DFT-HSE06 gives a (112̄0)-oriented surface of BeZnTe₂ [P3m1, no. 156] (6.2-Å-thick slab) a VBM depth below vacuum of 6.04 eV.

AM05 gives a neutral N-site vacancy (next to 4 In and 2 Sc) in YSc₃In₂N₆ [P2/m, no. 10] (24 atoms per supercell, pure elements as reference) (remark: doubtful: it includes the strain energy of another functional's geometry) an E_form of 1.87 eV.

r2SCAN+D4 gives a neutral Se-site vacancy (site 1 of 2) in K₂Cu₃Se₄O₁₂ [P1̄, no. 2] (42 atoms/cell) a M_tot per cell of 6 μB and a maximum site-projected spin moment of 0.708 μB.

MS-B86bl gives MgLa2Ni3Sb4 [P-4m2] an electronic DOS in a window of about ±0.4 eV centered on the Fermi energy of 0.369 states/eV per atom.

DFT-r2SCAN gives a (0 0 1)-oriented surface of Cr₂Pd₆Ni [Fmmm, no. 69] (11.6-Å-thick slab) (remark: not the ground state; doubtful) a vacuum work function of 4.73 eV.

DFT-PBEsol predicts that a (1 1 0)-oriented surface of Ti₂TaBi [P4/mmm, no. 123] (12.3-Å-thick slab) has an electronic DOS in a window of about ±0.2 eV centered on the Fermi energy of 0.873 states/eV per atom.

DFT-HSE06 predicts that an Al-for-Cr substitution in Hf₂CrN₃ [P3̄m1, no. 164] (1 in every 8 substituted) has a M_tot per cell of 14.57 μB and a maximum site-projected spin moment of 2.357 μB.

DFT-r2SCAN gives a neutral Y-site vacancy (site 2 of 2) in Y₃Sc₄N₇ [Immm, no. 71] (28 atoms per supercell, pure elements as reference) an E_form of 9.70 eV.

PET-MAD-S 1.6 (machine-learned potential) predicts that a neutral S-site vacancy (6-fold site) in LiSbS₂ [R3̄, no. 148] (48 atoms per supercell, pure elements as reference) has an E_form of 1.76 eV.

MACE-MPA-0 (machine-learned potential) predicts that Nb2Se [C2/m] has a volume of 18.8 Å³ per atom. Measurements on it find a volume of 18.51 Å³/atom (diffraction).

DFT-PBEsol gives Li₂Mg₂BiAs [P4̄m2, no. 115] a calculated largest energy gap near the Fermi level of 0.487 eV and a calculated energy of the lowest unoccupied state relative to the highest occupied state of 0.487 eV.

DFT-HSE06 gives an Al-for-In substitution in HfAuIn [P6̄m2, no. 187] (1 in every 12 substituted) (remark: doubtful) an electronic DOS in a window of about ±0.4 eV centered on the Fermi energy of 0.377 states/eV per atom.

DFT-PBEsol gives the (11-20) surface of SrMg2Rh [R3m] (9.2 Å film) an electronic DOS in a window of about ±0.2 eV centered on the Fermi energy of 0.563 states/eV per atom.

vdW-DF3-opt2 predicts that the (101) surface of Ti3Ru2Cu [P4/mmm] (8.7 Å film) (remark: doubtful: it includes the strain energy of another functional's geometry) has a surface formation energy of 2.79 J/m².

DFT-r2SCAN gives the (010) surface of Ga2SSeTe [Cm] (7.8 Å film) a surface formation energy of 0.30 J/m².

HLE17 predicts that Ga substituting for Mg in CaMgTi2O6 [R3] (1 in 4) has a calculated largest energy gap near the Fermi level of 3.325 eV and a calculated energy of the lowest unoccupied state relative to the highest occupied state of 0.020 eV.